First-principles data

MoScN3 [Ama2] by HSE => computed E_g (direct) 2.327 eV
Y2GaInN4 [R3m] by DD-r²SCANH => computed E_g (direct) 1.957 eV
BaWO4 [I41/amd] by TASK => computed E_g (direct) 5.789 eV
CdCa2O3 [P-3m1], on the lattice of Ca2MgO3 by HSE => computed E_g (direct) 4.809 eV
BiLiRb2 [Cmcm], -1% biaxial strain in the (001) plane by DSH => computed E_g (direct) 1.454 eV
ordered Hg0.25Zn0.75Se [P-43m] by DD-r²SCANH+SOC => computed E_g (direct) 1.668 eV
YLiS2 [I41/amd] by HSEsol+SOC => computed E_g (direct) 2.735 eV
MgZnS2 [R3m], -4.5% biaxial strain in the (0001) plane by HSE => computed E_g (direct) 3.712 eV
In2GaAl2As5 [R3m], at 1 GPa by GGA-PBEsol => computed E_g (direct) 0.207 eV
beta-Si3N4 [P63/m], +1.5% biaxial strain in the (0001) plane, other dimensions held by TPSSh => computed E_g (direct) 5.558 eV [measured: unstrained Si3N4 (cubic spinel, Fd-3m): band gap = 4.8 eV (powder, soft X-ray absorption and emission spectroscopy)]
ordered Mg0.5Hg0.5S [Cm] by HSE => computed E_g (direct) 2.044 eV
AlInMgO4 [R3m], +2% uniaxial strain along [0001] by HSE => computed E_g (direct) 4.461 eV
AlB3As4 [R3m] by HSE => computed E_g (direct) 1.599 eV
Zn2MgSe3 [Pmn21], on the lattice of MgZn2S3 by HSE => computed E_g (direct) 3.404 eV
HfSSe [P3m1], +2% biaxial strain in the (0001) plane, other dimensions held by HSE12s => computed E_g (direct) 2.018 eV
CdNa2GeTe2Se2 [C2] by BLYP+D3(BJ) (remark: doubtful: it relaxed to a cell whose proportions differ from the given one's by over 8%) => computed E_g (direct) 0.456 eV
Bi2Ba2O2S3 [C2/m] by DD-r²SCANH => computed E_g (direct) 2.677 eV
BiCdRbF6 [P312] by r²SCAN0 => computed E_g (direct) 7.183 eV
Ga2SiSe [I-42d], +0.5% biaxial strain in the (100) plane by r²SCAN0 => computed E_g (direct) 2.656 eV
Na3TeF [Pm-3m], -0.8% biaxial strain in the (001) plane by HSE => computed E_g (direct) 3.458 eV, strain energy per atom 0.577 meV/atom, direction-averaged in-plane stress σ_ip (positive for tension) -0.569 GPa
BaCaCdSe3 [Cmcm], on the lattice of BaCaCdS3 by r²SCAN0 => computed E_g (direct) 3.907 eV
BAl4As4Sb [Imm2] by vdW-DF3-opt1 => computed E_g (direct) 0.449 eV
zinc-blende ZnS [F-43m], +1.5% shear strain between [110] and [001] by GGA-PBEsol => computed E_g (direct) 2.043 eV [measured: unstrained ZnS (cubic, F-43m): band gap = 3.68 eV (298 K)]
CdP2 [Pna21] by HSE => computed E_g (direct) 2.474 eV [measured: CdP2 (P43212): band gap = 2.02 eV (single crystal, 293 K)]